DFT results

Experiment gives Al2Gd (Fd-3m) a C44 of 64.61 GPa (4 K, measured elastic constants). According to HSEsol, cubic Al2Gd [Fd-3m, No. 227] has an elastic constant C33 of 185 GPa, an elastic constant C44 of 65.9 GPa and an elastic constant C66 of 65.9 GPa. According to DFT-LDA, CsSCN [Pnma] has an elastic constant C33 of 40.6 GPa, an elastic constant C44 of 2.4 GPa and an elastic constant C66 of 3.8 GPa. According to BLYP, orthorhombic H4Mg10O18Si3 [Pnn2, No. 34] has an elastic constant C33 of 252 GPa, an elastic constant C44 of 75.3 GPa and an elastic constant C66 of 73.6 GPa. According to DFT (PBE), scheelite F4LiLu has an elastic constant C33 of 156 GPa, an elastic constant C44 of 37.8 GPa and an elastic constant C66 of 23.9 GPa.